Calculated properties

Co$_4$Ni$_8$Cu [C2/m] by PET-OMat-S (machine-learned potential) → volume per atom 10.9 Å³/atom
CaNiO$_3$ (11$\bar{2}$0) [R$\bar{3}$c], slab thickness = 10.6 Å by PBEsol → surface energy per unit area 0.97 J/m²
BiSeBr [P3m1], free-standing 2D crystal, 4 ML by HSE06+D3 → calculated min. direct gap 1.367 eV, hole effective mass m$_h$* harmonically averaged over directions 1.149 mₑ [measured: BiSeBr (Pnma): smallest direct gap 1.54 eV (film, room-temperature photoluminescence peak)]
Sc$_2$SbBi [P6$_3$/mmc] by HSE06 → compression modulus 68 GPa